Simulation summary

When PbB2VO6 (No. 148) is calculated with PBEsol, the ρ is 5.641 g cm⁻³, the mean nearest-neighbor separation is 1.550 Å, the lattice constant a is 4.899 Å, the lattice constant c is 15.96 Å and the avg. NN distance at the V site (6 neighbors) is 1.919 Å.

As measured, ZnSb (Pbca) has a density of 6.383 g/cm³ and a = 6.162 Å (orthorhombic ZnSb, single crystal, 9 K, single-crystal XRD, on the paper's own axes). We ran PBEsol on orthorhombic ZnSb and found that its ρ is 6.526 g cm⁻³, its mean nearest-neighbor separation is 2.638 Å, its lattice constant a is 6.155 Å, its b lattice parameter is 7.674 Å, its lattice constant c is 8.064 Å and its avg. NN distance at the Zn site (5 neighbors) is 2.704 Å.